Calculated properties

[GGA-PBEsol] Cd4 Hg1 Te6 Zn1 (space group P3m1), uniaxial [0001] strain of +1%: volume = 33.4 A^3/atom
[GGA-PBEsol] C2 In1 Mg1 Sc4 (space group P-6m2): volume = 18.6 A^3/atom
[GGA-PBEsol] Cd5 Mg2 Te7 (space group R3m), +2.25% (0001) biaxial strain: volume = 34.9 A^3/atom
[PET-OMAD-S+D3(BJ) (machine-learned potential)] Bi1 S4 Sb1 (space group P1), P1-type order, 60% pairs of dissimilar atoms: volume = 21.4 A^3/atom
[r²SCAN] Ba3Sr5Ti8O24 (space group P4/mmm), -1.5% biaxial strain in the (110) plane: volume = 12.0 A^3/atom
[MACE-MPA-0 (machine-learned potential)] Bi5 La6 Sb1 (space group C2/m): volume = 36.9 A^3/atom
[SevenNet-0 (machine-learned potential)] M-GdNbO4, +2% (001) biaxial strain: volume = 13.4 A^3/atom
[SCAN] hexagonal close-packed Nb: volume = 18.4 A^3/atom; vs experiment: Nb (Im-3m): volume = 18.07 Å³/atom (diffraction)
[mBEEF] Ca2 O2 Se2 Zr1 (space group I4/mmm): volume = 19.5 A^3/atom
[LAK] In1 O1 Sc3 (space group Pm-3m), uniaxial [111] strain of +1%: volume = 18.4 A^3/atom
[GGA-PBEsol] Ca1 Co1 O8 S2 (space group C2/m), uniaxial [100] strain of +1%: volume = 12.3 A^3/atom
[PET-OMat-S (machine-learned potential)] L21 MnNi2Sb: volume = 13.9 A^3/atom; vs experiment: volume = 13.50 Å³/atom (diffraction)
[MS1] TaW2Mo5 (space group I4/mmm): volume = 15.8 A^3/atom
[HSE] Cr1 Hf1 Ti1 (space group Imma): volume = 16.6 A^3/atom
[GGA-PBEsol] PtPd3Ge2Si2 (space group P4mm): volume = 14.8 A^3/atom
[r²SCAN] Ge1 Li2 Pb1 S3 Se1 (space group Cm): volume = 21.7 A^3/atom
[PET-MAD-S 1.6 (machine-learned potential)] ordered Cs1.5Rb0.5KSb (space group P3m1): volume = 50.4 A^3/atom
[GGA-PBEsol] Hf1 Pd9 Sn2 (space group P4/mmm): volume = 15.6 A^3/atom
[rev-vdW-DF2] Br6 Cd1 Pb2 (space group P-31m), uniaxial [11-20] strain of -1.5%: volume = 33.4 A^3/atom
[GGA-PBEsol] Ag2 Au2 Cu1 (space group I4mm): volume = 15.7 A^3/atom
[MACE-MPA-0 (machine-learned potential)] B1 C1 Fe1 Zr1 (space group P4/nmm) (remark: not the ground state): volume = 10.9 A^3/atom
[GGA-PBEsol] Ir5 Sc4 Y1 (space group P4/mmm), +2.4% (001) biaxial strain: volume = 17.2 A^3/atom
[r²SCAN] Co1 Ni1 Si2 Ti2 (space group R3m), +1% (0001) biaxial strain: volume = 14.6 A^3/atom
[PET-MAD-S 1.6 (machine-learned potential)] Al1 Nb2 W1 (space group P4/mmm): volume = 16.9 A^3/atom